Simulation summary

AlInTe$_{3}$ (Cc, monoclinic) by an optimally tuned hybrid with spin-orbit coupling -> calculated E$_{g}$ 1.92 eV
Bi$_{2}$O$_{2}$PbSr$_{7}$ (I4/mmm, tetragonal), spin-restricted by r2SCAN+rVV10 -> calculated E$_{g}$ 0.41 eV
Tl2ZnSnS4 (I-42m) by DD-r2SCANH with spin-orbit coupling -> calculated E$_{g}$ 1.52 eV
K$_{2}$O$_{4}$Zn$_{3}$ (C2/c, monoclinic) by HSE06 -> calculated E$_{g}$ 3.06 eV
Fe$_{3}$TcZr$_{2}$ (P6$_{3}$/mmc, hexagonal) by r²SCAN -> calculated E$_{g}$ 0.00 eV
GeO$_{36}$Pt$_{17}$ (P$\bar{3}$m1, trigonal) by HSE06 -> calculated E$_{g}$ 2.89 eV
HgS$_{3}$Sr$_{2}$ (Fdd2, orthorhombic) by r²SCAN -> calculated E$_{g}$ 1.56 eV
CuI$_{4}$In (I$\bar{4}$, tetragonal) by HSE06 -> calculated E$_{g}$ 2.42 eV
BaBe2Si2O7 (Pmn21) by HSE06 -> calculated E$_{g}$ 7.74 eV
Cs2AgNbS4 (Fddd) by HSE06 -> calculated E$_{g}$ 3.18 eV
Y6MgSi2S14 (P3) by an optimally tuned hybrid with spin-orbit coupling -> calculated E$_{g}$ 3.45 eV [experimental value: Y6MgSi2S14 (hexagonal, P63): band gap 2.26 eV]
Ag$_{2}$GeSTe$_{2}$ (Cmc2$_{1}$, orthorhombic) by G0W0 with spin-orbit coupling -> calculated E$_{g}$ 0.65 eV
C$_{3}$Nb$_{2}$Zr (P$\bar{3}$m1, trigonal) by r²SCAN -> calculated E$_{g}$ 0.00 eV
Ag$_{2}$F$_{4}$Ni (P2$_{1}$/c, monoclinic) by HSE06 -> calculated E$_{g}$ 2.61 eV
DyLiO$_{8}$W$_{2}$ (P2/c, monoclinic) by HSE06 (remark: 4f levels left out) -> calculated E$_{g}$ 5.08 eV
Li2FeW2O8 (P-1) by HSE06 -> calculated E$_{g}$ 2.45 eV
BaS$_{4}$Sn$_{3}$ (Pm, monoclinic) by G0W0 with spin-orbit coupling -> calculated E$_{g}$ 1.51 eV
SrMn2P2 (I4/mmm) by HSE06 -> calculated E$_{g}$ 1.08 eV
Sr6Bi3O (Cmc21) by r2SCAN+rVV10 -> calculated E$_{g}$ 0.00 eV
Br$_{24}$Cl$_{12}$Cs$_{12}$Pb$_{11}$Zn (P1, triclinic) by HSEsol -> calculated E$_{g}$ 3.78 eV
Ni$_{4}$ScSn (F$\bar{4}$3m, cubic) by r²SCAN -> calculated E$_{g}$ 0.00 eV
Cl$_{4}$KOTa (C2, monoclinic) by HSE06+D3 -> calculated E$_{g}$ 4.26 eV
Nb$_{2}$Te (P4/nmm, tetragonal) by r2SCAN+D4 -> calculated E$_{g}$ 0.00 eV
S$_{3}$Ti (P2$_{1}$/m, monoclinic) by HSE06 -> calculated E$_{g}$ 1.08 eV [experimental value: band gap 0.9 eV (77 K, photocurrent spectroscopy)]